DFT results

With vdW-DF, we obtain for a sheet of molybdenum diselenide (parallel bilayer, Se-on-Mo stacking) a calculated E_g of 1.2 eV.

Calculations on RbKNb2O6 (Pma2) (2 + 2 superlattice) with MACE-MPA-0 (machine-learned potential) yield a K_0 of 42 GPa.

With DFT-LDA, we obtain for a sheet of BiSbTe3 (180°-twisted bilayer with Te directly above non-interfacial Te) a calculated E_g of 0.5 eV.

With PBE+D3(BJ), we obtain for a sheet of Cd2AsI (two layers, parallel, I over a hollow) (remark: doubtful) a conduction band minimum below the vacuum level of 4.1 eV.

With BLYP, we obtain for Zn4TeSeS2 (No. 8) (SL with (m, n) = (1, 1)) (remark: doubtful: it includes the strain energy of another functional's geometry) a heat of formation of -0.7 eV per atom.

Calculations on a sheet of Ga2TeSe (parallel bilayer, Te-on-Ga stacking) with r2SCAN+D3(BJ) (remark: doubtful) yield an IP of 5.7 eV.

Calculations on a sheet of TaS2 (two layers, parallel, S over a deeper S) with LDA (VWN) yield a density of states within about 0.2 eV of the Fermi energy of 0.500 states/eV per atom.

With DFT-LDA, we obtain for 2H-BaMnO3 (P63/mmc) (remark: not the ground state) a maximum local spin moment of 2.575 μ_B. Experiment gives it an ordered moment of 1.31 μB (for Mn, 1.7 K, neutron powder diffraction).

Calculations on a sheet of gallium(II) selenide (two monolayers stacked with a 180° twist, selenium over hollow sites) with PBE+D3(BJ) yield a conduction band minimum below the vacuum level of 4.0 eV.

With PBE+D3, we obtain for a sheet of gallium(II) sulfide (untwisted bilayer, S facing a hollow of the other layer) a conduction band minimum below the vacuum level of 3.6 eV.

Calculations on alpha-tantalum metal with DFT (PBE) yield a density of states within about 0.4 eV of the Fermi energy of 1.271 states/eV per atom, an isotropically averaged Drude plasma energy of 9.053 eV and a ρ_0λ averaged over transport directions of 4.142 10⁻¹⁶ Ω m². Experimentally, it has a plasma energy of 7.2 eV (295 K, Drude fit).

With PET-OMat-S (machine-learned potential), we obtain for HfZrNb2N4 (No. 26) (SL with (m, n) = (2, 2)) a K_0 of 280 GPa.